Simulation summary

As substituting for Ge (next to 2 Ge and 2 Si) in SiGe (R3) (1 in 16) was studied in optB88-vdW (remark: doubtful: it includes the strain energy of another functional's geometry), where its substitution energy equals 0.2 eV.

Within vdW-DF-cx, W3Cr (Fm-3m, No. 225) is found to have a density of states within about 0.2 eV of the Fermi level of 0.515 states/eV per atom and a mean Fermi velocity of 4.262 10⁵ m/s.

The (100) surface of Ga5P3As2 (Imm2) (3.9 Å film) was studied in PBEsol, where its surface energy equals 0.6 J/m2.

Cs2RbScAt6 (Fm-3m) was studied in B3LYP, where its computed widest gap near the Fermi level equals 3.414 eV and its computed gap between filled and empty levels equals 3.414 eV.

Within HISS, the (11-20) surface of InGa4NAs4 (R3m, No. 160) (3.9 Å film) is found to have a computed smallest direct gap of 2.973 eV.

Within r2SCAN, SnSi2GeSe8 (C2) is found to have a shear modulus (Hill average) of 13.14 GPa, a Young's modulus (Hill average) of 32.40 GPa, an energy of mixing from SnGe3Se8 and SnSi3Se8 in the C2 structure of -5.357 meV/atom, a Poisson's ratio (Hill average) of 0.232, a longitudinal speed of sound in a polycrystal of 2.971 km/s and a transverse speed of sound in a polycrystal of 1.754 km/s.

The (11-20) surface of OsTlO3 (R-3, No. 148) (5.4 Å film) was studied in PBEsol, where its ionization potential equals 3.3 eV.

A neutral Ti vacancy in TiNi6Zn (P4/mmm) (32-atom cell) was studied in r2SCAN, where its mean outward shift of the defect site's first shell of neighbours equals -0.058 Å and its largest shift of a host atom equals 0.079 Å.

Zr6FeCo5 (Cmmm) was studied in PET-OMat-S (machine-learned potential), where its shear modulus (Hill average) equals 50.23 GPa, its Young's modulus (Hill average) equals 133.7 GPa, its Poisson's ratio (Hill average) equals 0.330, its longitudinal speed of sound in a polycrystal equals 5.090 km/s, its transverse speed of sound in a polycrystal equals 2.562 km/s and its elastic Debye temperature equals 337.8 K.

A europium substitutional on gallium in rocksalt GaN (1 in 27) was studied in DD-RSH-CAM, where its net spin moment of the cell equals 6 μB and its largest spin moment on one atom equals 5.929 μB.

Within SevenNet-l3i5 (machine-learned potential), a nitrogen substitutional on boron in Co2B (I4/mcm, No. 140) (1 in 8) is found to have a substitution energy of 1.4 eV.

A film, in (100) orientation, of La2NBi (about 7 Å thick) was studied in PBEsol, where its lattice constant a equals 4.771 Å, its lattice constant b equals 9.414 Å, its mean distance to the nearest neighbour equals 2.566 Å and its height between the outermost atoms equals 4.849 Å.

A two-dimensional crystal of Mn2NiO8 (P-3, No. 147) (3 layers) was studied in LDA, where its magnetic moment equals 0.2 μB/atom.

Within r²SCAN+D3(BJ)-ATM, the (11-20) surface of In2AlNAs2 (P3m1, No. 156) (7.9 Å film) is found to have an ionization potential of 5.3 eV.

Within MACE-MPA-0 (machine-learned potential), a neutral vacancy on the boron sublattice (site 1 of 2) in TaNbFe2B2 (Amm2, No. 38) (30-atom cell, from the pure elements) is found to have a formation energy of 2.1 eV.

Within LDA, Y2Pt2In3 (C2/m, No. 12) is found to have a density of states within about 0.2 eV of the Fermi level of 0.715 states/eV per atom.

HfZrTa2W4C8 (P-1) was studied in PBEsol, where its volume equals 11 Å³/atom.

A neutral Cu vacancy (site 2 of 3) in Sr2Cu4GeP3 (P-4m2) (40-atom cell) was studied in r2SCAN, where its density of states within about 0.4 eV of the Fermi level equals 0.320 states/eV per atom.

A titanium substitutional on aluminum (site 2 of 3) in Al4CO4 (Cmc21, No. 36) (1 in 24) was studied in r²SCAN+D3(BJ)-ATM, where its net spin moment of the cell equals 1 μB and its largest spin moment on one atom equals 0.735 μB.

Rb4I7Cl (Amm2) was studied in r²SCAN+rVV10, where its volume equals 46 Å³/atom.

Within HSE06, the (0 1 0) surface of La2AlSi (Amm2, No. 38) (6.7 Å film) is found to have a work function of 3.2 eV.

SrCd2As2 (P-3m1, No. 164) was studied in r2SCAN, where its lattice constant a equals 4.482 Å and its lattice constant c equals 7.456 Å. Measurements on it find a = 4.46, c = 7.42 Å.

Within SOGGA, CdSiAsP (I212121, No. 24) is found to have a computed widest gap near the Fermi level of 1.071 eV and a computed gap between filled and empty levels of 1.071 eV.

A film, in (110) orientation, of TiRuRhZn (about 9 Å thick) was studied in optPBE-vdW, where its density of states within about 0.2 eV of the Fermi level equals 0.644 states/eV per atom.

Ga substituting for Co (site 1 of 3) in Ru2RhCo3Al6 (P1) (1 in 9) was studied in r2SCAN (remark: doubtful), where its lattice constant a equals 2.979 Å, its lattice constant b equals 6.484 Å, its lattice constant c equals 8.208 Å and its mean distance from the doped site to its 14 nearest neighbours equals 2.747 Å.

A film, in (11-20) orientation, of SrAu2Ga2Sn (about 9 Å thick, with Cu for the outermost Au) was studied in HSE06 (remark: doubtful), where its density of states within about 0.2 eV of the Fermi level equals 0.331 states/eV per atom.

Within LAK, Mg2PtPd (Cmmm, No. 65) is found to have a density of states within about 0.4 eV of the Fermi level of 0.222 states/eV per atom.

Within HSE06, the (1 1 0) surface of Co4Pt3Pd2Ni (P4/mmm, No. 123) (7.5 Å film) (remark: doubtful: the cells may be in different spin or electronic states, so their differences needn't come from the stated change) is found to have a magnetic moment of 1.2 μB/atom.

An indium substitutional on mercury in Sr2HgO2Br2 (C2/m, No. 12) (1 in 4) was studied in PBEsol (remark: doubtful: two programs disagree under PBEsol), where its substitution energy equals 0.3 eV.

Within r²SCAN+D4, AgInGa4Te8 (C2) (remark: doubtful: it includes the strain energy of another functional's geometry) is found to have a formation energy of -0.4 eV/atom.

Ba4SnGeO8 (Pm) was studied in HSE06, where its mean distance from Ge to its 4 nearest neighbours equals 1.768 Å and its mean distance from Sn to its 4 nearest neighbours equals 1.954 Å.

Nb substituting for Ta in Ba3Ta2O7 (I4/mmm) (1 in 4) was studied in r2SCAN, where its substitution energy equals 0.0 eV.